DFT results

Compound & Symmetry & System & Method & Remark & Result & measured \\
\hline
clean Mo(110) & - & reaction NH2* → NH* + H* (ligand's decomposition on a metal; following NH3 → NH2* + H), 1.12 nm² supercell & r2SCAN+rVV10 & not checked against measurements & reaction energy -0.96 eV; reaction energy (to the product, at the best site found) -1.05 eV & - \\
AlN (wurtzite), Sc content 41.7% of cation sites & - & (0001) film, equibiaxial strain -1%, one SQS realization, cell contents Al28Sc20N48 & LDA & not checked against measurements & static permittivity perpendicular to c (at fixed strain) 10.08; static permittivity along c (at fixed strain) 14.27 & - \\
melt-quenched amorphous InGaZnO4 (quench rate 270 K/ps) & - & Zn atom (bonded to 4 O; 3.52 Å from the defect) at interstitial H (charge -1; as H on metal; nearest metals Zn at 1.6 Å, In at 1.9 Å, Zn at 2.9 Å, In at 3.1 Å and Ga at 3.2 Å) & r2SCAN & not checked against measurements; a learned potential made the glass; usually not the lowest form at this charge; without the cell's charged background, about 0.2 eV higher per unit of positive charge; with the core hole its sign may differ & initial-state Zn 1s binding-energy shift (relative to its element's mean in the defect-free film) 0.06 eV; initial-state Zn 1s binding-energy shift (relative to the same atom without the defect) -0.08 eV & - \\
tetragonal (P42/nmc) ZrO2:Ba with Ba at a cation-site fraction of 3.12% and compensating V_O at an O-site fraction of 1.56% & - & -1% biaxial strain relative to the polar phase's (111) plane, lowest-energy orientation for this phase, one Zr31BaO63 SQS cell & r2SCAN & the same calculation in r2SCAN+rVV10 missed its lab check & energy relative to the polar Pca21 film 19.5 meV per formula unit & - \\
wurtzite GaN & P63mc & Ca on Ga's site, charge -1, no free-carrier scattering, 1e20 defects/cm³, averaged over directions & r2SCAN + T-matrix and Boltzmann transport & this method missed its lab check on dopants that give free carriers; the defect's scattering is probably a little low & lattice thermal conductivity at 300 K (with only the defect's force-constant change) 123 W/(m K) & - \\
gas-phase abstraction Ru(CH2CHCHCH2)(PhEt) + H → Ru(cyclo[C(CH2CH2)CHCHCHCHCH])(CH2CHCHCH2) + H2 & - & PhEt: ethylbenzene & ωB97X-D3(BJ) & - & activation entropy at 298 K and 1 bar (from separated reactants, doublet path) -102.3 J/(mol K); zero-point contribution to the activation enthalpy (from separated reactants, doublet path) -5.9 kJ/mol & - \\
Mo(HCl)NCl2 on β-Mo2N(001) with both Mo and N atoms in the terminating layer & - & - & rev-vdW-DF2 & a bond is so stretched that an adsorbate may be little more than its pieces & net Bader charge on the adsorbate -1.00 e; work function change on adsorption (one adsorbate per 1.08 nm²) 0.00 eV; highest harmonic wavenumber of the adsorbate 2194 cm-1 & - \\
gas-phase reaction e + ZrFCl3 → ZrCl3 + F⁺ + 2e & - & - & PBE0-D3(BJ)//ωB97X-D3(BJ) & not checked against measurements & thermochemical threshold energy at 0 K 23.80 eV & - \\
surface reaction H2(ad) → 2 H(ad) on Ir(111) with coadsorbed CO (5.8 nm⁻²) & - & supercell area of 1.03 nm² & harmonic transition-state theory on RPBE//rev-vdW-DF2 & the saddle is mainly another motion than the bond's breaking & log10 of the forward rate constant in s⁻¹ (200 °C) 9.3; log10 of the forward rate constant in s⁻¹ (300 °C) 9.8; log10 of the forward rate constant in s⁻¹ (400 °C) 10.1; log10 of the backward rate constant in s⁻¹ (300 °C, per site at unit coverages) 7.7; log10 of the reaction probability per collision from the gas (300 °C, if the layer doesn't block it) -3.5 & - \\
AlH(CH3)2* + ScBr3* → AlH(CH3)2Br* + ScBr2* on Al3Sc(111) (Al/Sc termination) & - & - & optB88-vdW//rev-vdW-DF2 & this method puts whole depositions too far uphill & reaction energy (each species adsorbed separately) 0.80 eV & - \\
Hf0.5Zr0.5O2 (polar orthorhombic Pca2₁) doped with La on 6.25% of the cation sublattice and charge-balanced by vacancies on 1.56% of O sites & - & uniform switching through the tetragonal structure, (001) film, ε_biax = -1%, one quasirandom Hf15Zr15La2O63 cell & r2SCAN & the same calculation in r2SCAN+rVV10 missed its lab check; the tetragonal structure is distorted; real films switch at far lower fields & intrinsic coercive field from the path's steepest slope (forward) 17.2 MV/cm; intrinsic coercive field from the path's steepest slope (backward) 7.2 MV/cm & - \\
diamond cubic Si & Fd-3m & vacancy of Si next to interstitial F, charge -1, spin 1, about C3v symmetry, nucleus: F with 1 Si at 1.63 Å, part of the defect, 2.82 Å from the atom with the most spin & HSE06 & - & net spin on the atom (in its Voronoi cell) 0.066 electrons; net p spin on the atom (in its PAW sphere) 0.020 electrons & - \\
amorphous Al2O3 on (-201) β-Ga2O3 & - & Ga atom (bonded to 4 O at 1.77 to 2.08 Å; 5.0 Å from the defect's centre; 0.1 Å into the β-Ga2O3 from the interface) at an O vacancy with added H (charge +3; 4.6 Å into the β-Ga2O3 from the interface) in a stack & HSE06 ΔSCF & atoms' shifts narrowly missed their lab check; one small model of the interface; the glass has partly ordered; includes a wider rearrangement of the stack; atoms move off their sites; the passivant doesn't stay bonded at the defect & core-level Ga 2p binding-energy shift (relative to the same atom without the defect) 1.36 eV & - \\
the aqueous reaction H2O2 + In(OH)2(NHIn(OH)2(H2O))(H2O) → In(OH)2(OOH)(H2O) + In(OH)2(NH2)(H2O) & - & undissociated molecules at 1 mol/L in pure water, no explicit solvent & PBE0-D3(BJ)/SMD//B3LYP-D4 & checked against only a few measurements & Gibbs energy of reaction at 25 °C 12.4 kJ/mol & - \\
m-zirconium dioxide & - & In substitutional on Zr (In_Zr), overall spin moment 1 μB when the defect charge is 0, 0 μB when it is -1 & HSE06 & the same atoms are lower as another defect; from an extrapolated curve; such values missed their lab check & relaxation energy (charge 0, from the geometry of charge -1) 1.16 eV; Huang Rhys factor (charge 0, from the geometry of charge -1) 30 & - \\
one added water molecule (whole or as two hydroxyls) in amorphous In-Zn oxide (In:Zn = 1:5) & - & mean over sites beside voids, Fermi level at the conduction band minimum, against water vapour & HISS & a learned potential made the glass; not checked against measurements, and a related check on crystals missed; without dispersion & formation energy (charge 0, as two hydroxyls) -1.26 eV; formation energy (charge 0, as a whole molecule) -0.24 eV & - \\
α-cristobalite SiO2(101) with 4.9 Q3 silanols (single Si-OH) per nm² & - & reaction O-H* + HfCp(NMe2)3 → O-Hf(NMe2)3* + CpH (first ligand exchange), 1.63 nm² supercell & rev-vdW-DF2//r2SCAN+rVV10 & r2SCAN+rVV10 missed its lab check on barriers; a higher saddle may lie on the way & activation barrier (from the adsorbed state) 0.81 eV; transition-state energy (relative to the separated reactants) -0.13 eV & - \\
rutile-structured TiO2 with Ti-site co-substitution of 4 Ga and 4 Ta per 8-f.u. supercell & - & lowest arrangement found, stress-free, space group P-421m, the ideal rutile cell's axes a ≤ b, single domain at 0 K and fixed strain & PBEsol & the same calculation in r2SCAN+rVV10 missed its lab check; undoped rutile TiO2 comes out much too soft & mean static permittivity 32.5; static permittivity along a 36.3; static permittivity along b 36.3; static permittivity along c 24.8 & - \\
orthorhombic nickel monosilicide & Pnma & MnP structure with b < a < c, sheared on the (001) plane in the [010] direction, remaining stresses relaxed to zero & r2SCAN & not well converged with the k-mesh, so an early peak may not be real & true shear stress (at 10.9% shear strain) 8.57 GPa; true shear stress (at 11.4% shear strain) 8.18 GPa; true shear stress (at 12.2% shear strain) 7.51 GPa; true shear stress (at 14% shear strain) 7.88 GPa & - \\
amorphous 5:1:6 indium-gallium-zinc oxide & - & O atom (bonded to 2 In and 1 Ga; 3.36 Å from the defect) at interstitial H (charge +1; as a hydroxyl; nearest metals Zn at 2.5 Å, Zn at 2.6 Å, In at 2.6 Å, In at 2.6 Å and In at 2.8 Å) & r2SCAN & such values missed their lab check; a learned potential made the glass & quadrupole coupling C_Q of ¹⁷O 5.06 MHz; field-gradient asymmetry η 0.44 & - \\
fluorine substituting for oxygen in amorphous indium gallium zinc oxide (In:Ga:Zn = 1:2:1) & - & charge -1, as a fluoride ion, with two electrons trapped near it, with F bonded to Ga at 1.85 Å, In at 2.32 Å & r2SCAN & a learned potential made the glass; in a larger cell the conduction band may take its electrons & highest harmonic wavenumber of the defect's atoms, with the host held 490 cm-1; Bader charge of that F -0.80 e & - \\
amorphous MoO3 with 4.1 OH/nm² (model of the native oxide on Mo) & - & reaction O-H* + MoCl5 → O-MoCl4* + HCl at a full inhibitor layer of aniline (bound by aniline + OH* → C6H6N* + H2O; 2.7 per nm²), less one molecule per cell,, surface cell area 1.46 nm² & HSE06-D3(BJ)//r2SCAN+rVV10 & not checked against measurements; one patch of a glass that a learned potential made & reaction energy (from the separated reactants to the adsorbed products) -1.51 eV & - \\
a 3-layer stack of MoS2 in AbA BcB AbA stacking & - & sites lettered from the bottom, anions in capitals, doped by two symmetric gates, carriers at 300 K, atoms held fixed, steps are vacuum above minus below, each extrapolated to the plane midway between the outermost atoms & r2SCAN+rVV10 & this method missed its lab check & electrostatic potential step with 3×10¹³ holes per cm² 0.0 mV; electrostatic potential step with 1×10¹³ holes per cm² 0.0 mV; electrostatic potential step with 0.3×10¹³ holes per cm² 0.0 mV; electrostatic potential step with no carriers 0.0 mV; electrostatic potential step with 0.3×10¹³ electrons per cm² 0.0 mV; electrostatic potential step with 1×10¹³ electrons per cm² 0.0 mV & - \\
gas-phase ion-pair dissociation e⁻ + SbOCl2 → SbOCl⁺ + Cl⁻ + e⁻ & - & - & r2SCAN-D4//ωB97X-D3(BJ) & not checked against measurements & thermochemical threshold energy at 0 K 8.20 eV & - \\
amorphous 3:1:1 indium-gallium-zinc oxide & - & O atom (bonded to 4 In; 3.67 Å from the defect) at an O vacancy holding one H (charge +1; as H on metal; the missing O was bonded to 2 In, 1 Ga and 1 Zn; nearest metals Ga at 1.9 Å, In at 2.4 Å, In at 2.5 Å, Zn at 2.6 Å and In at 3.4 Å) & HSE06 on r2SCAN geometries & such values missed their lab check; a learned potential made the glass & quadrupole coupling C_Q of ¹⁷O -3.15 MHz & - \\
gas-phase ion-pair dissociation e⁻ + SnOI → SnI⁺ + O⁻ + e⁻ & - & - & ωB97M-V//ωB97X-D3(BJ) & not checked against measurements & thermochemical threshold energy at 0 K 8.89 eV & - \\
hexagonal Lu6MoSb2 & P-62m & - & r2SCAN & without dispersion, so weakly bound layers or chains may lie too far apart & lattice constant a 7.928 Å; lattice constant c 4.276 Å & a = 7.935, c = 4.263 Å (diffraction) \\
amorphous 1:3:6 indium-gallium-zinc oxide & - & metal atom (of those within 4 Å) whose 1s level changes most at interstitial H (charge +1) & HSE06 on r2SCAN geometries & such values missed their lab check; a learned potential made the glass; some sites aren't minima in HSE06; some sites include a lasting rearrangement of the glass & size of the quadrupole coupling C_Q of ⁶⁷Zn (mean over 10 sites where that is Zn) 32.0 MHz; size of the quadrupole coupling C_Q of ⁶⁷Zn (lowest of 10 sites where that is Zn) 2.8 MHz; size of the quadrupole coupling C_Q of ⁶⁷Zn (highest of 10 sites where that is Zn) 55.6 MHz; scatter (1σ) of the size of the quadrupole coupling C_Q of ⁶⁷Zn (over 10 sites where that is Zn) 18.4 MHz; size of the quadrupole coupling C_Q of ⁶⁷Zn (mean over the 3 sites where it's bonded to 3 O) 55.0 MHz; size of the quadrupole coupling C_Q of ⁶⁷Zn (mean over the 5 sites where it's bonded to 4 O) 26.8 MHz & - \\
gas-phase reaction CH3CH(CH3)NCCHNC(CH3)CH3 → CH3C(CH3)NCHCN + CH3CHCH3 & - & - & rev-vdW-DF2//PBE0-D3(BJ) & not checked against measurements & reaction enthalpy at 298 K 190.4 kJ/mol & - \\
H substituting for S in free-standing monolayer 1T-PtS2 & - & - & r2SCAN+rVV10 & not checked against measurements & formation energy when neutral (from H2 gas and α-S) 2.00 eV & - \\
an O dangling bond (backed by one Al) near the interface of amorphous Al2O3 on monolayer MoS2 & - & 0.3 Å into the amorphous Al2O3 from interface 2 & r2SCAN+rVV10 & one site in one model; a metastable level in HSE06; a nearby site is lower; a lower state of another sort isn't counted; includes a wider rearrangement of the stack; the carrier is trapped on other atoms nearby; not converged with the cell's size; the same calculation in HSE06 missed its lab check & transition level above valence band of monolayer MoS2 (0/-1) 0.97 eV & - \\
gaseous OsF & - & name: osmium monofluoride & ωB97X-D3(BJ) & - & Hirshfeld charge on the Os atom 0.18 e; Hirshfeld charge on the F atom -0.18 e; Hirshfeld spin population on the Os atom 2.83; Hirshfeld spin population on the F atom 0.17 & - \\